At the r2SCAN meta-GGA level, tetragonal tungsten bronze Nb5LaK2O15 (P4/mbm) shows an atomic volume of 13.6 Å³ per atom.
According to r2SCAN meta-GGA, SnLa3C (Pm-3m) has an atomic volume of 28.5 Å³ per atom.
At the r2SCAN+rVV10 level, C9H10BrIO (P-1) shows an atomic volume of 11.5 Å³ per atom. As measured, C9H10BrIO (P-1) has a volume of 12.00 Å³/atom (203 K, diffraction).
At the r2SCAN meta-GGA level, ReNaCsH9 (Pnma) shows an atomic volume of 11.9 Å³ per atom.
At the r2SCAN meta-GGA level, Ga2Au2Ca (I4/mmm) shows an atomic volume of 20.4 Å³ per atom.
According to r2SCAN+rVV10, AlK2P2S7 (C2/m) has an atomic volume of 24.2 Å³ per atom.
According to r2SCAN meta-GGA, La3CO2 (Immm) has an atomic volume of 18.4 Å³ per atom.
At the r2SCAN+rVV10 level, AlK3S3 (C2/m) shows an atomic volume of 27.9 Å³ per atom.